Computed values

- triclinic Co2PdPtNi5 (P1, triclinic): DFT-r2SCAN volume per atom 11.7 Å³ per atom
- cubic Sc2Ti2O7 (Fd-3m, cubic), at 4 GPa: DFT-r2SCAN volume per atom 10.6 Å³ per atom
- monoclinic Y5Si2O12 (C2/m, monoclinic): SevenNet-0 (machine-learned potential) volume per atom 12.5 Å³ per atom
- rhombohedral IrAgNi2Al4 (R-3m, rhombohedral): DFT (LDA) volume per atom 12.8 Å³ per atom
- cubic RuPtPdCu (F-43m, cubic): DFT-PBEsol volume per atom 14.0 Å³ per atom
- Al3NiPt (P3m1): DFT-HSE06 volume per atom 14.8 Å³ per atom
- monoclinic Pd8Sn3 (C2/m, monoclinic), +4.5% uniaxial deformation along [100]: PET-OMAD-S (machine-learned potential) volume per atom 16.0 Å³ per atom
- tetragonal LiHg2TlSe4 (I-42m, tetragonal): SevenNet-0+D3(BJ) (machine-learned potential) volume per atom 27.9 Å³ per atom
- rhombohedral Ti4Mo3 (R-3m, rhombohedral): SCAN+rVV10 volume per atom 15.9 Å³ per atom
- Cs2RbAgF6 (Fm-3m): MACE-MPA-0 (machine-learned potential) volume per atom 22.1 Å³ per atom
- monoclinic BiSbSeTe2 (C2, monoclinic), at 1 GPa: r2SCAN+D3(BJ) volume per atom 31.0 Å³ per atom
- rhombohedral SrHfSb2 (R-3m, rhombohedral): mBEEF volume per atom 29.7 Å³ per atom
- Te2Se (P63mc), -1.5% uniaxial strain along [0001]: HSE06+D3 volume per atom 29.8 Å³ per atom
- orthorhombic URh2Si2 (Fmmm, orthorhombic): MACE-MPA-0 (machine-learned potential) volume per atom 16.5 Å³ per atom [experiment: URh2Si2 (I4/mmm): volume = 16.10 Å³/atom (diffraction)]
- NiAs-type IrSb: DFT (LDA) volume per atom 18.8 Å³ per atom
- cubic SrMoS3 (Pm-3m, cubic), at 4.5 GPa: DFT-PBEsol volume per atom 20.0 Å³ per atom
- trigonal TiHfMn4 (P-3m1, trigonal): HSE03 volume per atom 12.9 Å³ per atom
- cubic TiMoMn4 (F-43m, cubic), (001) biaxial strain, ε = +1.6%: MACE-MPA-0 (machine-learned potential) volume per atom 12.8 Å³ per atom
- TiCo5As (P4/mmm): DFT-r2SCAN (remark: doubtful) volume per atom 12.1 Å³ per atom
- Ta4CdC3 (P63/mmc): DFT-PBEsol volume per atom 13.1 Å³ per atom
- monoclinic Pb6S2SeTe3 (C2/m, monoclinic), (001) biaxial strain, ε = +0.75%: DFT-r2SCAN volume per atom 31.3 Å³ per atom
- tetragonal Mn3Fe3Co2Ni2 (P4mm, tetragonal), (001) biaxial strain, ε = -2.25%: SevenNet-l3i5 (machine-learned potential) volume per atom 10.7 Å³ per atom
- tetragonal Ba2Mo2NO5 (P4/mmm, tetragonal): r2SCAN+rVV10 volume per atom 13.1 Å³ per atom
- monoclinic Au2CuSn4 (C2/m, monoclinic): DFT-PBEsol volume per atom 22.0 Å³ per atom
- tetragonal HfMn2Ni9 (I4/mmm, tetragonal), I4/mmm chemical order, 67% hetero-pairs: DFT-PBEsol volume per atom 11.3 Å³ per atom
- orthorhombic scandia (Pbcn, orthorhombic): SevenNet-0 (machine-learned potential) volume per atom 11.6 Å³ per atom [experiment: Sc2O3 (Ia-3): volume = 11.89 Å³/atom (296 K, diffraction)]
- orthorhombic Ba4ZnAg2Al (Pmm2, orthorhombic), Pmm2 chemical order, 50% hetero-pairs: MACE-MPA-0 (machine-learned potential) (remark: doubtful: it relaxed to a cell whose proportions differ from the given one's by over 8%) volume per atom 36.7 Å³ per atom
- rock-salt ZnO (Fm-3m), +1.5% uniaxial strain along [001]: PET-OMat-S (machine-learned potential) volume per atom 10.3 Å³ per atom [experiment: unstrained ZnO (P63mc): volume = 11.90 Å³/atom (293 K, diffraction)]
- monoclinic Mn2Au4Pd3 (C2/m, monoclinic): DFT-HSE06 (remark: not the ground state) volume per atom 16.3 Å³ per atom
- monoclinic TaTiSi3C5 (Cm, monoclinic), -1% uniaxial deformation along [001]: DFT-PBEsol volume per atom 11.5 Å³ per atom
- Zr2InN MAX phase, (0001) biaxial strain, ε = -0.8%: DFT-r2SCAN volume per atom 17.3 Å³ per atom
- Li2HfF6 (P-31m): DFT-HSE06 volume per atom 11.0 Å³ per atom [experiment: volume = 11.06 Å³/atom (293 K, diffraction)]